Simulation summary

In-Al compound InAl₅ (Pmmm, no. 47) by HSE → volume 18.2 Å³/atom
indium scandium aluminum antimonide InScAl₃Sb₅ (Imm2, no. 44) by PET-OMat-S (machine-learned potential) → volume 32.6 Å³/atom
hafnium niobium telluride Hf₂NbTe₂ (I4/mmm, no. 139) by HSE06+D3(BJ) → volume 21.9 Å³/atom
titanium selenide TiSe₂ (P2₁/c, no. 14) by HSE → volume 20.7 Å³/atom [measured: TiSe2 (P-3m1): volume = 21.80 Å³/atom (diffraction)]
CaBi2S3O (Cm) by SevenNet-l3i5 (machine-learned potential) → volume 25.4 Å³/atom
Ti-Ir compound TiIr (Cmcm, no. 63) by MACE-MPA-0 (machine-learned potential) → volume 14.9 Å³/atom [measured: TiIr (P4/mmm): volume = 14.74 Å³/atom (diffraction)]
gamma-TeO₂, -2.4% [100] uniaxial strain by r²SCAN → volume 15.5 Å³/atom [measured: unstrained TeO2 (P212121): volume = 15.23 Å³/atom (diffraction)]
rhodium nickel copper silicide RhNiCuSi (F-43m, no. 216) by PET-OMat-S (machine-learned potential) → volume 12.0 Å³/atom
SrRu2GeAs (I4mm) by r²SCAN → volume 19.2 Å³/atom
cesium sodium lanthanum chloride CsNa₂LaCl₆ (R3, no. 146) by DFT-LDA → volume 27.8 Å³/atom
rubidium calcium thorium sulfide Rb₂CaThS₄ (P2/m, no. 10) by GGA-PBEsol → volume 28.2 Å³/atom
Hf2Pd2LiAg (Amm2) by BEEF-vdW → volume 17.7 Å³/atom
Sc2ZnGeO6 (R-3) by r²SCAN → volume 10.8 Å³/atom
strontium indium silicide Sr₂InSi (Amm2, no. 38) by r2SCAN-L → volume 31.9 Å³/atom
4H-SiC (P63mc), -1.5% biaxial strain in the (10-10) plane by OFR2 → volume 10.2 Å³/atom [measured: unstrained SiC (R3m): volume = 10.33 Å³/atom (diffraction)]
La-Pt-Cu compound LaPtCu₄ (F-43m, no. 216) by GGA-PBEsol → volume 14.9 Å³/atom